First-principles data

| Formula | Symmetry | System | Theory | Remark | Result | measured |
|---|---|---|---|---|---|---|
| GaAlSc$_{3}$N$_{5}$ | Imm2, #44 | biaxial ε$_{∥}$ = +0.75%, (010) plane | r²SCAN | - | strain energy E$_{s}$ 1.636 meV atom⁻¹; avg. in-plane stress (+ = tension) 3.298 GPa | - |
| CoNi3Si8 | Cmmm | +0.5% biaxial strain in the (001) plane | GGA-PBEsol | - | a-axis length 7.608 Å; lattice constant b 10.75 Å; c 3.777 Å; ρ$_{calc}$ 4.942 g/cc; avg. NN distance r$_{NN}$ 2.308 Å; minimum first-shell distance around Ni 2.320 Å | - |
| BaB2ZrO6 | R-3 | -3% biaxial strain in the (0001) plane | PET-OMAD-S+D3(BJ) (machine-learned potential) | - | strain energy E$_{s}$ 13.25 meV atom⁻¹; avg. in-plane stress (+ = tension) -5.301 GPa | - |
| InGaN$_{2}$ | P3m1, #156 | - | GGA-PBE | - | lowest zone-center optical phonon frequency (negative if imaginary) 105.5 cm⁻¹ | - |
| ruthenium monosilicide | P6$_{3}$/mmc, #194 | initial structure: wurtzite | GGA-PBEsol | - | total energy with respect to the P213 structure 705.2 meV atom⁻¹ | - |
| CuPt-ordered Ga$_{2}$PAs | - | cell parameters taken from Al$_{2}$PAs | GFN1-xTB (tight binding) | - | Hill shear modulus 37.92 GPa; aggregate Young's modulus Y (VRH) 100.0 GPa; single-crystal elastic constant C11 151.0 GPa; single-crystal elastic constant C12 67.27 GPa; single-crystal elastic constant C13 58.59 GPa; single-crystal elastic constant C33 158.0 GPa | - |
| Ni$_{4}$CoRu$_{3}$ | P2/m, #10 | strained +1.12% in shear between [001] and [010] | GGA-PBEsol | - | total magnetic moment per atom 0.34 μB per atom | - |
| rock-salt CdS | Fm-3m | - | GGA-PBEsol | - | volume per atom 19.7 Å³/atom | CdS (F-43m): volume = 24.81 Å³/atom (diffraction) |
| zinc blende aluminum arsenide | F$\bar{4}$3m, #216 | biaxial ε$_{∥}$ = -0.8%, (110) plane | GLLB-SC | - | directionally averaged hole effective mass (harmonic mean) 0.289 m_0 | - |
| InAlO$_{3}$ | R3c, #161 | biaxial ε$_{∥}$ = +0.8%, (0001) plane | AM05 | - | CBM effective mass 0.28 m_0 | - |
| Ba2SrTi3O9 | Cmmm | -1.5% uniaxial strain along [001] | GGA-PBE | - | volume per atom 12.7 Å³/atom | - |
| InAlSb2 | R3m | - | GGA-PBE | - | single-crystal elastic constant C33 82.32 GPa; single-crystal elastic constant C44 20.93 GPa; Poisson's ratio (Voigt–Reuss–Hill average) 0.264; empirically predicted hardness H$_{V}$ 3.547 GPa; polycrystalline longitudinal elastic wave velocity v$_{l}$ 3.903 km s⁻¹; polycrystalline transverse sound velocity 2.208 km s⁻¹ | - |
| GdScO3 | Pnma | -0.8% uniaxial strain along [010] | PET-OMat-S (machine-learned potential) | - | volume per atom 12.7 Å³/atom | unstrained GdScO3 (Pnma): volume = 12.47 Å³/atom (diffraction) |
| MoHfN$_{2}$ | P$\bar{6}$m2, #187 | strained +1.5% in shear between [11$\bar{2}$0] and [1$\bar{1}$00] | MACE-MPA-0 (machine-learned potential) | - | strain energy E$_{s}$ -1.569 meV atom⁻¹; shear stress -0.809 GPa | - |
| Re$_{2}$W$_{2}$SeTe$_{7}$ | P3m1, #156 | - | DFT-LDA | doubtful: it includes the strain energy of another functional's geometry | heat of formation 0.11 eV/atom | - |
| Ni$_{2}$PtPdSi$_{4}$ | Pm, #6 | uniaxial strain ε = +3% along [010] | r²SCAN | - | electronic DOS in a window of about ±0.2 eV centered on the Fermi energy 0.236 states/eV per atom; strain energy E$_{s}$ 4.391 meV atom⁻¹; σ (uniaxial, tension positive) 3.651 GPa | - |
| AlGa$_{2}$YN$_{4}$ | Pm, #6 | uniaxial strain ε = +0.8% along [100] | HSE06@PBE | - | computed band gap E$_{g}$ 2.57 eV | - |
| NbYPb$_{2}$O$_{6}$ | Fm$\bar{3}$m, #225 | - | GGA-PBE | doubtful | directionally averaged hole effective mass (harmonic mean) 1.813 m_0 | - |
| bromide of Millon's base | R3m, #160 | 8 GPa | PBE+D3(BJ) | - | a-axis length 3.746 Å; c 20.89 Å; ρ$_{calc}$ 9.717 g/cc; avg. NN distance r$_{NN}$ 2.291 Å; minimum first-shell distance around Br 2.777 Å; longest Br–neighbour distance in the first coordination sphere 2.777 Å | - |
| KSbS$_{2}$ | C2/c, #15 | strained +3.38% in shear between [001] and [010] | MACE-MPA-0 (machine-learned potential) | - | strain energy E$_{s}$ 0.460 meV atom⁻¹; shear stress 0.144 GPa | - |
| ZnCd$_{3}$S$_{2}$Se$_{2}$ | Cmm2, #35 | - | PBEsol+D3(BJ) | - | computed smallest direct gap 0.792 eV | - |
| Si$_{2}$SnGe | P$\bar{4}$m2, #115 | - | LAK | - | computed smallest direct gap 0.796 eV | - |
| Hg$_{2}$CdSe$_{3}$ | C222, #21 | - | MACE-MPA-0 (machine-learned potential) | - | lowest zone-center optical phonon frequency (negative if imaginary) 15.66 cm⁻¹ | - |
| CsO$_{3}$Cl | Pmn2$_{1}$, #31 | biaxial ε$_{∥}$ = +4.5%, (100) plane | GGA-PBE | - | computed smallest direct gap 5.468 eV | - |